PET-MAD-S 1.6 (machine-learned potential) run on Nb2W3 [#69], +1.5% equibiaxial strain in (001) finished: volume per atom = 17 Å³/atom
PBE+U run on NiGaBO4 [Pnma] finished: net spin moment = 0.0 μB/atom
PBEsol run on BiAlO3 [#160], -1.2% equibiaxial strain in (0001) finished: theoretical bandgap energy = 2.4 eV
PBE+D3(BJ) run on InAl5P6 [#8], at the lattice parameters of GaAl5P6 finished: hole effective mass (harmonic mean over directions) = 0.428 m₀
PBEsol run on TiWC2 [Pmm2] finished: lowest q = 0 optical phonon frequency ν_opt (minus sign if imaginary) = 152.4 1/cm
PBEsol run on Na2Au2TeSe [#99], pressure: 1 GPa finished: volume change = -2.465 %
PET-MAD-S 1.6 (machine-learned potential) run on Pb2ZrSnO6 [#99], +1% equibiaxial strain in (110) finished: strain energy = 2.293 meV per atom, mean in-plane normal stress in the tension-positive convention = 2.541 GPa
LAK run on CrNbO4 [#65], at the lattice parameters of TiNbO4 finished: maximum spin magnetic moment on a single atom = 2.841 μB
PBEsol run on HfSn3O8 [#3] finished: volume per atom = 12 Å³/atom
PBEsol run on Ti3ReS8 [#187], pressure: 0.5 GPa (remark: doubtful) finished: density of states within about 0.4 eV of the Fermi energy = 0.427 states/eV per atom, spin polarization ratio near the Fermi energy = 2.99 %
r2SCAN run on cubic SrTiO3 (remark: without LO-TO splitting) finished: highest-frequency Γ mode without LO–TO splitting = 540 1/cm [experiment: highest zone-centre phonon 546 cm⁻¹ (cubic perovskite, earlier experimental reports)]
PBE run on PdTe2 [P-3m1], -2% biaxial strain in the (0001) plane finished: density of states within about 0.2 eV of the Fermi energy = 0.510 states/eV per atom, mean in-plane normal stress in the tension-positive convention = -2.296 GPa
PBEsol run on CaMn2As2 [#164], +2% (0001) biaxial strain, out-of-plane dimension fixed finished: maximum spin magnetic moment on a single atom = 3.604 μB
optB88-vdW run on AgAl5S8 [F-43m], at 6 GPa finished: hole effective mass (harmonic mean over directions) = 0.961 m₀
PBE run on NbSe2, two-dimensional (2D) nanosheet, isotropic in-plane strain of -2.4% finished: avg. NN distance r_NN = 2.597 Å, thickness t measured between outermost atomic centres = 3.414 Å, minimum first-shell distance around Nb = 2.597 Å, longest Nb bond length in the first coordination shell = 2.597 Å
r2SCAN run on ScAlN2 [#8] finished: theoretical minimum direct band gap = 3.777 eV
PET-OMat-S (machine-learned potential) run on HfZr3N4 [P-6m2], -0.75% biaxial strain in the (0001) plane finished: strain energy = 2.276 meV per atom, mean in-plane normal stress in the tension-positive convention = -4.080 GPa
GLLB-SC run on W3MoTe8 [Pmm2] finished: hole effective mass (harmonic mean over directions) = 0.498 m₀
PBE run on Sc2Ni2In [#127] finished: formation energy per atom = -0.5 eV atom⁻¹
PBEsol run on Ge2SnSiO8 [#1], -2.25% (001) biaxial strain, out-of-plane dimension fixed finished: theoretical bandgap energy = 3.3 eV
PBE run on K2TaBiO6 [#123] finished: density = 6.622 g/cm^3, avg. NN distance r_NN = 2.201 Å, lattice constant a = 4.131 Å, unit cell dimension c = 8.291 Å, mean distance between the bismuth site and the 6 closest atoms = 2.103 Å
PET-OMat-S (machine-learned potential) run on Cd2AsI [P-6m2] finished: formation energy per atom = -0.2 eV atom⁻¹
MACE-MPA-0 (machine-learned potential) run on TiTaAlC [P-6m2] finished: total energy minus that of the P-3m1 configuration in which 0% of pairs are unlike = 3.989 meV per atom
PET-MAD-S 1.6 (machine-learned potential) run on Al2PAs [R3m] finished: volume per atom = 22 Å³/atom
HSE06@PBE run on AgBiCl4, two-dimensional (2D) nanosheet, uniaxial Δa/a_0 = +2%, with a the shortest lattice vector finished: ionisation energy = 7.4 eV
optB86b-vdW run on 2H-WS2 [#194] finished: hole effective mass (harmonic mean over directions) = 0.711 m₀, G_VRH = 43.00 GPa, Young's modulus E in the Hill approximation = 103.9 GPa, elastic stiffness c11 = 245.2 GPa, elastic stiffness c12 = 54.61 GPa [experiment: WS2 (P63/mmc): Young's modulus 302.4 GPa (monolayer); WS2 (single layer, P63/mmc): hole mass 0.4 m_e (monolayer, film, 110 K, ARPES)]
PET-OMat-S (machine-learned potential) run on Co2AgCu [#10] (remark: without LO-TO splitting) finished: highest-frequency Γ mode without LO–TO splitting = 271 1/cm
PBEsol run on MnFeIn4O8 [#216] (remark: not the ground state) finished: theoretical bandgap energy = 0.0 eV
PBEsol+D3(BJ) run on dolomite-type CaB2SnO6, pressure: 12 GPa finished: theoretical minimum direct band gap = 4.802 eV
EAM (force field) run on Fe2CoPdNi4 [#47] finished: G_VRH = 55.03 GPa, Young's modulus E in the Hill approximation = 147.2 GPa, isotropic Poisson ratio (VRH) = 0.337, longitudinal acoustic velocity (polycrystalline average) = 4.968 km s⁻¹, aggregate shear-wave velocity V_S = 2.462 km s⁻¹, θ_D from elastic constants = 362.4 K
PBEsol run on Li2IrO3 [#12], uniaxially strained by +3% along [001], zero transverse strain finished: maximum spin magnetic moment on a single atom = 0.549 μB, strain energy = 1.568 meV per atom, uniaxial normal stress (compression negative) = 1.679 GPa [experiment: Li2IrO3 (Fddd): ordered moment 0.47 μB (for Ir, for a moment that rotates on an ellipse, at 5.6 K, by neutron diffraction, on a powder)]
WC run on TaTiC2 [#123] finished: density of states within about 0.2 eV of the Fermi energy = 0.296 states/eV per atom, average v_F = 6.967 10⁵ m/s